First-principles data

Formula & Space group & System & Theory & Remark & Result & experiment \\
\hline
La$_5$YAs$_6$ & C2/m & - & r2SCAN & - & average volume per atom 28.9 Å3/atom & - \\
LaSeH & P$\bar{6}$m2 & at the lattice parameters of LuSeH & BEEF-vdW & - & median optical excitation energy 5.457 eV & - \\
Ca$_2$IrGaO$_6$ & C2/m & - & MACE-MPA-0 (machine-learned potential) & - & average volume per atom 11.7 Å3/atom & - \\
SmNaO2 & R-3m & - & MACE-MPA-0 (machine-learned potential) & - & average volume per atom 18.6 Å3/atom & - \\
MgMnSTe & P4/mmm & - & r2SCAN & not the ground state & density of electronic states g(E) within roughly 0.2 eV on either side of the Fermi level 0.078 states/eV per atom; spin polarization near E$_F$ 20.89 %; maximum spin magnetic moment on a single atom 4.336 μ_B & - \\
Li2HAsS4 & P1 & on the lattice of Li2HPS4 & PBEsol & - & conduction-band effective mass 1.13 m_0 & - \\
CrPt4 & P-1 & - & MGGAC & - & density of electronic states g(E) within roughly 0.4 eV on either side of the Fermi level 1.080 states/eV per atom; maximum spin magnetic moment on a single atom 3.208 μ_B & - \\
Sr3NbN3 & Cmcm & on the lattice of Ca3NbN3 & PBEsol & - & computed direct band gap 0.919 eV & - \\
Mo$_3$Cr$_2$ & P4/mmm & +1.2% axial strain in the [001] direction & PET-OMat-S (machine-learned potential) & - & E(ε) − E(0) 2.166 meV per atom; axial stress under uniaxial loading (tensile positive) 4.042 GPa & - \\
Ta$_3$Pd & Cmmm & 12 GPa & PBEsol & - & density of electronic states g(E) within roughly 0.2 eV on either side of the Fermi level 0.855 states/eV per atom; average electron speed at the Fermi level 4.433 10⁵ m/s & - \\
GeS$_2$ & I$\bar{4}$2d & biaxial ε$_∥$ = -1%, (100) plane & HSE06 & - & unit cell dimension c 8.923 angstrom; density 3.115 g/cm^3; nearest-neighbor distance averaged over all atoms 2.222 angstrom; minimum distance from Ge to its nearest neighbors 2.221 angstrom; first-shell Ge bond distance (max.) 2.224 angstrom; out-of-plane strain ε$_⊥$ for the (100) orientation 0.481 % & unstrained GeS2 (I-42d): a = 5.48, c = 9.143 Å (diffraction); unstrained GeS2 (phase not stated): density = 2.94 g/cm³ (287 K) \\
ZrPdAuIn & F-43m & +1% biaxial strain in the (111) plane & HSE06 & - & computed energy band gap 0.00 eV & - \\
Cu$_2$HgTiSeTe$_3$ & Cm & - & SevenNet-0 (machine-learned potential) & - & arithmetic mean of the Voigt and Reuss shear moduli 10.76 GPa; Young's modulus (Voigt–Reuss–Hill average) 29.88 GPa; ν$_{VRH}$ 0.388; polycrystalline longitudinal sound velocity 3.109 km/s; v$_t$ (polycrystal) 1.328 km/s; Debye temperature from elastic constants 146.3 K & - \\
Ta$_3$Nb$_4$Rh$_6$ & R$\bar{3}$m & - & PET-OMat-S (machine-learned potential) & - & E$_f$ -0.42 eV atom⁻¹ & - \\
CrWN$_2$ & Pmm2 & - & r2SCAN+rVV10 & - & density of electronic states g(E) within roughly 0.2 eV on either side of the Fermi level 0.636 states/eV per atom; average electron speed at the Fermi level 3.285 10⁵ m/s & - \\
CuMnO$_2$ & P$\bar{1}$ & - & LDA & - & net magnetization 0.00 μB per atom & - \\